Computed values

1. In4BrClI2 (Cm): GGA-PBEsol (remark: without LO-TO splitting) highest Γ-point phonon frequency 115 1/cm
2. γ-MoC (P-6m2), -1% uniaxial strain along [0001]: LDA (remark: without LO-TO splitting) highest Γ-point phonon frequency 634 1/cm
3. Mg2CdPb (F-43m): PET-OMat-S (machine-learned potential) (remark: without LO-TO splitting) highest Γ-point phonon frequency 171 1/cm
4. β-gallium monosulfide, biaxially strained by +1% in the (0001) plane: PBE+D3(BJ) (remark: without LO-TO splitting) highest Γ-point phonon frequency 362 1/cm [lab value: unstrained GaS (β, P63/mmc): highest zone-centre phonon = 360.7 cm⁻¹ (298 K, A1g mode, Raman)]
5. LiPdGa2 (Fm-3m), biaxially strained by +2.4% in the (001) plane: AM05 (remark: without LO-TO splitting) highest Γ-point phonon frequency 376 1/cm
6. YTaS4 (P-4m2): MACE-MPA-0 (machine-learned potential) (remark: without LO-TO splitting) highest Γ-point phonon frequency 314 1/cm
7. ScBa2Cu3O7 (Pmmm): SevenNet-0 (machine-learned potential) (remark: without LO-TO splitting) highest Γ-point phonon frequency 602 1/cm
8. ordered Mg0.5Cd0.5Te (P3m1): GGA-PBEsol (remark: without LO-TO splitting) highest Γ-point phonon frequency 245 1/cm
9. SrTiZn6Ge3 (P-6): PET-MAD-S 1.6 (machine-learned potential) (remark: without LO-TO splitting) highest Γ-point phonon frequency 231 1/cm
10. zinc-blende gallium monophosphide (F-43m): LDA (remark: without LO-TO splitting) highest Γ-point phonon frequency 365 1/cm [lab value: highest zone-centre phonon = 367 cm⁻¹ (zinc blende, Raman spectroscopy)]
11. ordered Ba2Mg0.5Cd0.5Sn (R-3m): SevenNet-0 (machine-learned potential) (remark: without LO-TO splitting) highest Γ-point phonon frequency 106 1/cm
12. BeZnSe2 (P3m1), strained +3% in shear between [1-100] and [0001]: GGA-PBEsol (remark: without LO-TO splitting) highest Γ-point phonon frequency 507 1/cm
13. wurtzite boron monophosphide, under 5 GPa pressure: GFN1-xTB (tight binding) (remark: without LO-TO splitting) highest Γ-point phonon frequency 814 1/cm [lab value: BP (zinc blende, F-43m) at ambient pressure: highest zone-centre phonon = 794 cm⁻¹ (300 K, Raman scattering)]
14. Cd2SeSO8 (Amm2): SevenNet-0 (machine-learned potential) (remark: without LO-TO splitting) highest Γ-point phonon frequency 1094 1/cm
15. ordered Zr0.5Ti0.5O2 (I-4m2), under uniaxial strain of +1.5% in the [001] direction: CHGNet 0.3.0 (machine-learned potential) (remark: without LO-TO splitting) highest Γ-point phonon frequency 597 1/cm [lab value: unstrained Zr0.5Ti0.5O2 (alloy, Pbcn): highest zone-centre phonon = 799 cm⁻¹ (Raman spectroscopy)]
16. rutile hafnium(IV) oxide: LDA (remark: without LO-TO splitting) highest Γ-point phonon frequency 817 1/cm [lab value: HfO2 (P21/c): highest zone-centre phonon = 773 cm⁻¹ (Raman scattering)]
17. ZrO2 (Pbcn): GGA-PBEsol (remark: without LO-TO splitting) highest Γ-point phonon frequency 757 1/cm [lab value: ZrO2 (monoclinic, P21/c): highest zone-centre phonon = 753 cm⁻¹ (powder, Raman spectroscopy)]
18. WSnS3Te (P2_1/m): rVV10 (remark: without LO-TO splitting) highest Γ-point phonon frequency 370 1/cm
19. cadmium diiodide (CdI2), sheet, isotropic in-plane strain of +2%: vdW-DF2 (remark: without LO-TO splitting) highest Γ-point phonon frequency 130 1/cm
20. cubic scandium(III) nitride: PET-MAD-S 1.6 (machine-learned potential) (remark: without LO-TO splitting) highest Γ-point phonon frequency 365 1/cm [lab value: ScN (Fm-3m): highest zone-centre phonon = 340.7 cm⁻¹ (film, spectroscopic ellipsometry)]
21. PbZnSTe (Pmmn): PET-OMAD-S (machine-learned potential) (remark: without LO-TO splitting) highest Γ-point phonon frequency 180 1/cm
22. cubic caesium lithium molybdate: GGA-PBE (remark: without LO-TO splitting) highest Γ-point phonon frequency 924 1/cm [lab value: highest zone-centre phonon = 925 cm⁻¹ (single crystal, stimulated Raman scattering)]
23. 4H-Ge (P63/mmc), -2.4% biaxial strain in the (0001) plane: PET-OMat-S (machine-learned potential) (remark: without LO-TO splitting) highest Γ-point phonon frequency 292 1/cm [lab value: unstrained Ge (diamond type, Fd-3m): highest zone-centre phonon = 301 cm⁻¹ (Raman scattering)]
24. Pt3Ni3GeSi5 (Pm): SevenNet-0 (machine-learned potential) (remark: without LO-TO splitting) highest Γ-point phonon frequency 353 1/cm
25. AgLaO2 (R-3m): GGA-PBE (remark: without LO-TO splitting) highest Γ-point phonon frequency 388 1/cm
26. hcp elemental ruthenium, biaxially strained by -2.4% in the (10-10) plane: PW91 (remark: without LO-TO splitting) highest Γ-point phonon frequency 289 1/cm
27. rock-salt sodium bromide (Fm-3m), biaxially strained by +4.5% in the (001) plane: r2SCAN+D4 (remark: doubtful; without LO-TO splitting) highest Γ-point phonon frequency 169 1/cm [lab value: NaBr (Fm-3m): highest zone-centre phonon = 135 cm⁻¹ (film, far-infrared transmission)]
28. Na4Br3Cl (Pm-3m), on the lattice of Ag4Br3Cl: GGA-PBEsol (remark: without LO-TO splitting) highest Γ-point phonon frequency 216 1/cm
29. zinc silicon nitride (ZnSiN2) (P3m1): GGA-PBEsol (remark: without LO-TO splitting) highest Γ-point phonon frequency 1001 1/cm
30. GeBi2Te4, sheet: r²SCAN (remark: without LO-TO splitting) highest Γ-point phonon frequency 180 1/cm
31. CsCl-type InRh: MACE-MPA-0 (machine-learned potential) (remark: without LO-TO splitting) highest Γ-point phonon frequency 160 1/cm
32. indium mononitride (InN) (F-43m): PET-OMat-S (machine-learned potential) (remark: without LO-TO splitting) highest Γ-point phonon frequency 434 1/cm [lab value: InN (F-43m): highest zone-centre phonon = 457 cm⁻¹ (film, Raman scattering)]